| crystal | space group | case | functional | remark | result |
|---|---|---|---|---|---|
| PrNb3O9 | Pna2_1 | - | HSE06 hybrid DFT | 4f levels left out | computed E_g 3.7 eV |
| CaLaN | F-43m | - | r2SCAN+rVV10 | - | computed E_g 0.0 eV |
| CsTi3O5 | Cmcm | - | r2SCAN meta-GGA | - | maximum magnetic moment on an individual atom 0.47 μB; magnetic polarization J 0.00 T; absolute value of the spin polarization at E_F 0.00 %; energy of the lowest non-ferromagnetic order relative to the ferromagnetic state -19 meV per magnetic atom |
| LiGaAl2O2N2 | P-4m2 | - | r2SCAN meta-GGA | - | electron effective mass 0.36 m0 |
| orthorhombic MgGeN2 | Pna21 | carriers: holes | HSE06 with spin-orbit coupling where it matters, averaged at 300 K, over all directions | - | HSE06 mean hole effective mass m_h* 1.04 m0 |
| CaCd(SO4)2 | I-4m2 | - | a hybrid's calculation of manganese's light (HSE06 ΔSCF on r2SCAN+U's structure, scaled to measurement) | - | Mn²⁺ photoluminescence (PL) energy 2.59 eV |
| Ca10FeMo9O40 | I-4 | - | r2SCAN+U | - | shear modulus of elasticity 40 GPa; Young's modulus of elasticity 103 GPa |
| Y3AsTe3 | I4_132 | - | HSE06 hybrid DFT | - | computed E_g 0.5 eV |
| ordered Mg0.5Hg0.5GeP2 | I-4 | - | an optimally tuned hybrid with spin-orbit coupling | - | computed E_g 1.8 eV |
| AcSnGe | Cmmm | (041) surface plane | r2SCAN meta-GGA | - | WF 3.4 eV |
| MnTiW4Se12 | P-6 | - | r2SCAN meta-GGA | - | computed E_g 0.0 eV |
| Fe2VSi | P4_2/mmc | point defect Va_Fe^{0} | r2SCAN meta-GGA | - | total magnetic moment difference (cell with one vacancy minus perfect cell) -3.14 μB |